Calculated properties

- Al3As2Sb [P3m1], -4.5% biaxial strain in the (11-20) plane: PBE0@PBE computed direct gap Eg,dir 1.835 eV
- ordered W0.5Mo0.5S2 [P-6m2], +3% biaxial strain in the (0001) plane: TPSS computed direct gap Eg,dir 1.220 eV [measured: unstrained W0.5Mo0.5S2 (alloy, P63/mmc): smallest direct gap 1.92 eV (80 K, reflectance)]
- K2SeBr6 [Fm-3m], +1% uniaxial strain along [110]: PBEsol+D3(BJ) computed direct gap Eg,dir 1.647 eV
- T1-phase NaNbO3, -4.5% biaxial strain in the (001) plane: HSE06@PBE computed direct gap Eg,dir 3.660 eV [measured: unstrained NaNbO3 (Pbcm): smallest direct gap 4.45 eV (295 K, spectroscopic ellipsometry)]